Calculated properties

r²SCAN run on Sm3O4F (R-3m) finished: shear modulus G = 55 GPa, Young's modulus (Y) = 147 GPa
HSE06 run on Be4SeO7 (P63mc) finished: calculated E_g (direct) = 3.45 eV, calculated E_gap with SO coupling = 3.45 eV
r²SCAN+U run on MgNi4O8 (R-3m) finished: bulk modulus = 118 GPa
r²SCAN+rVV10 run on Ca3SiO4Br2 (#2) finished: bulk modulus = 58 GPa
HSE06 run on ordered AlGe0.5Si0.5Te (#160) finished: calculated energy band gap = 1.47 eV
r²SCAN+U run on Cu2In2O5 (#33) finished: calculated energy band gap = 1.48 eV
r²SCAN+rVV10 run on half-Heusler LuPtSb (F-43m) finished: atomic volume = 22.5 A^3/atom
a model fitted to full electron-phonon transport (PBEsol, on bands fitted to HSE06's, with spin-orbit coupling) run on AgAl2SbTe2 (#119), carriers: holes (remark: not converged) finished: maximum p-type power factor (direction-averaged, from a model fitted to full matrix elements) = 13 μW/(cm K²)
HSE06 run on ordered PbZr0.5Ti0.5O3 (#160) (remark: without LO-TO splitting) finished: maximum zone-center phonon frequency (no LO-TO splitting) = 815 cm-1
HSE06+D3 run on WMoSe2S2 (P-3m1) finished: calculated energy band gap = 1.21 eV [observed: WMoSe2S2 (alloy, P63/mmc): optical gap 1.74 eV (nanostructure, UV-Vis absorbance)]
r²SCAN run on V2Be3Si (#166) finished: ρ = 4.28 g/cm³, formation energy ΔE_cp relative to the most competing phases = 6 meV per atom, cohesive energy (E_coh) = 4.69 eV/atom, N(E_F) = 0.10 per eV per atom
strained cells' stresses (r²SCAN) run on ordered Ba0.5Ca0.5CdSnP2 (#160), temperature: 600, bands: hse06, carriers: holes, doping: 19 finished: P-wave modulus (AMSET input) = 98 GPa